According to HSE06, a chemically disordered alloy of Zn$_x$Mg$_{1-x}$GeO$_3$ (x = 0.75) (R$\bar{3}$, rhombohedral) has a calculated bandgap energy of 4.7 eV. According to HSE06, a random alloy of BaSrCuO3 (Immm) has a calculated bandgap energy of 2.8 eV. According to r²SCAN, Pb2 Pd3 Se2 (R$\bar{3}$m, rhombohedral) has a calculated bandgap energy of 0.0 eV. Experimentally, HfSe2 (P-3m1) has a band gap of 1.1 eV. According to r²SCAN+rVV10, CdI2-type hafnium(IV) selenide has a calculated bandgap energy of 0.8 eV. According to HSE06, a random alloy of Bi2S0.75Se2.25 (Pnma) has a calculated bandgap energy of 1.7 eV. According to HSE06, a chemically disordered alloy of VMo$_x$P$_{1-x}$O$_5$ (x = 0.75) (P4/n, tetragonal) has a calculated bandgap energy of 2.0 eV. At the HSE06 level, a chemically disordered alloy of Mg$_x$Zn$_{1-x}$O (x = 0.938) (Fm$\bar{3}$m, cubic) shows a calculated bandgap energy of 6.1 eV. According to HSE06, a random alloy of Sr2V0.75Cr0.25O4 (I4/mmm) has a calculated bandgap energy of 1.8 eV. At the HSE06 level, a chemically disordered alloy of SrZr$_x$Hf$_{1-x}$O$_3$ (x = 0.25) (Pnma, orthorhombic) shows a calculated bandgap energy of 5.8 eV. At the HSE06 level, a random alloy of CaLu1.75Al0.25O4 (Pnma) shows a calculated bandgap energy of 5.4 eV. According to HSE06, a chemically disordered alloy of CdSn$_x$Si$_{1-x}$As$_2$ (x = 0.25) (I$\bar{4}$2d, tetragonal) has a calculated bandgap energy of 1.1 eV. According to HSE06, a chemically disordered alloy of In$_x$La$_{1-x}$P (x = 0.964) (F$\bar{4}$3m, cubic) has a calculated bandgap energy of 1.5 eV.